Computed values

MACE-MPA-0 (machine-learned potential) predicts that the trigonal ordered Mg₀.₂₅Zn₀.₇₅S₀.₅Se₀.₅(112̄0) surface (space group P3m1) (8.0 Å film) has a surface energy γ of 0.3 J/m2. WC gives monoclinic H₄CoO₂Cl₂ (space group C2/m) (remark: doubtful) a theoretical width of the largest electronic gap close to E_F of 0.579 eV. PBEsol predicts that ZrVWC2 (space group R3m) has a lattice parameter a of 3.092 Å, a c lattice constant of 21.73 Å, a density of 9.690 g/cc, a nearest-neighbor distance averaged over all atoms of 2.124 Å and a min. internuclear distance of 2.080 Å. In experiments on FeTiO3 (R-3), the ordered moment is 4 μB (ilmenite, for Fe). PBEsol gives ilmenite FeTiO₃ a near-Fermi-level density of states (DOS, window half-width ≈ 0.4 eV) of 0.405 states/eV per atom, a near-E_F spin polarization of -99.71 % and a max. atomic spin moment m_s of 3.509 μ_B. PBE+D4 predicts that the neutral point defect V_C in orthorhombic LiCH₃S₃ (space group Pna2₁) (64-atom cell) has a theoretical width of the largest electronic gap close to E_F of 1.678 eV and a theoretical occupied-unoccupied gap of 1.678 eV. r2SCAN gives monoclinic ordered Si₀.₅Ge₀.₁₂₅Sn₀.₃₇₅ (space group Cm) a near-Fermi-level density of states (DOS, window half-width ≈ 0.4 eV) of 0.043 states/eV per atom. PBEsol gives rhombohedral LaCeH₄ (space group R3̄m) a max. atomic spin moment m_s of 0.726 μ_B. PW91 gives the point defect Ge_As in rhombohedral ordered Ga₀.₅Al₀.₅As₀.₅Sb₀.₅ (space group R3m) (under +2% of biaxial strain in the (0001) plane (on the ordered crystal's own axes), 1 in 7) an energy of substitution of 1.2 eV. HSE03 gives the alpha-cristobalite GeO₂(001) surface (space group P4₁2₁2) (5.5 Å film) an electron affinity χ of 5.7 eV. EAM (force field) gives TiAgAl2 (space group P4/mmm) (remark: doubtful: it relaxed to a cell whose proportions differ from the given one's by over 8%) a volume of 17 Å³ per atom. PBEsol predicts that a (110) film of GaP (about 8 Å thick, with As for the outermost P) has an electron affinity χ of 4.1 eV. PET-OMat-S (machine-learned potential) gives the orthorhombic MoWNbSi₆(100) surface (space group Fmm2) (9.1 Å film) a surface energy γ of 1.9 J/m2. HSE06 gives tetragonal Zn₃SiO₅ (space group P4/nmm) a theoretical band gap of 3.4 eV. SevenNet-0 (machine-learned potential) gives CaBeTiPb2 (space group P4/nmm) a formation enthalpy of 0.0 eV/atom. LDA gives the rhombohedral CaCN₂(112̄0) surface (space group R3̄m) (3.7 Å film) a theoretical band gap of 3.8 eV. In experiments on Hg3S2Cl2 (I213), the band gap is 2.56 eV (indirect). HSE06 predicts that corderoite (Hg₃S₂Cl₂) has a theoretical width of the largest electronic gap close to E_F of 3.181 eV and a theoretical occupied-unoccupied gap of 3.181 eV. rSCAN predicts that orthorhombic NbY₃O₇ (space group Cmcm) (remark: doubtful: it includes the strain energy of another functional's geometry) has a formation enthalpy of -3.7 eV/atom. PBEsol gives trigonal Sn₂CuAu (space group P3̄m1) a c13 of 62.87 GPa, a c33 of 173.4 GPa and a c44 of 43.79 GPa. r²SCAN+D4 predicts that the neutral point defect Cuᵢ in monoclinic BiSb₅Se₃Te₆ (space group Cm) (45-atom cell, from the pure elements) (remark: doubtful: it includes the strain energy of another functional's geometry) has a formation energy of 1.2 eV. PBE predicts that the point defect S_C in monoclinic Hf₅C₂N₃ (space group C2/m) (1 in 6) has a near-Fermi-level density of states (DOS, window half-width ≈ 0.4 eV) of 0.253 states/eV per atom. RPBE gives monoclinic Al₃Cu₅ (space group C2/m) a near-Fermi-level density of states (DOS, window half-width ≈ 0.4 eV) of 0.285 states/eV per atom. HSE06@PBE predicts that a (110) film of MgZnO2 (about 8 Å thick ({100} on the underlying cubic axes), with Sn for the outermost Zn) has a theoretical band gap of 3.1 eV. SevenNet-l3i5+D3(BJ) (machine-learned potential) predicts that MgZnF4 (space group Cmmm) has a formation enthalpy of -3.0 eV/atom. As measured, Bi2O2Se (I4/mmm) has a volume of 18.49 Å³/atom (diffraction). SevenNet-0 (machine-learned potential) gives tetragonal Bi₂O₂Se (space group I4/mmm) a volume of 19 Å³ per atom.